rhombohedral InGaNAs (space group R3m), -3% (0001) biaxial strain
functional: N12
V/N: 18.0 Å³/atom

tetragonal TiCu₂Al (space group P4/mmm)
functional: DFT (LDA)
V/N: 13.0 Å³/atom
experiment: TiCu2Al (Fm-3m): volume 13.66 Å³/atom (diffraction)

tetragonal Ba₃Lu₂O₇ (space group I4/mmm), -1% (110) biaxial strain
functional: DFT-HSE06
V/N: 16.7 Å³/atom

La2Zn2GeSn (space group P-6m2)
functional: PET-OMat-S (machine-learned potential)
V/N: 25.0 Å³/atom

tetragonal Co₄Ga₃Ge (space group P4/mmm), ε_[110] = +1%, uniaxial
functional: DFT-r2SCAN
V/N: 11.8 Å³/atom

tetragonal Al₃NAs₂ (space group I4̄m2), under 8 GPa
functional: LAK
V/N: 16.9 Å³/atom

monoclinic NaAlSeS (space group C2)
functional: DFT (LDA)
remark: doubtful: it relaxed to a cell whose proportions differ from the given one's by over 8%
V/N: 21.4 Å³/atom

Ba2AuIn3 (space group Cm), +1.5% biaxial strain in the (001) plane
functional: DFT-r2SCAN
V/N: 31.7 Å³/atom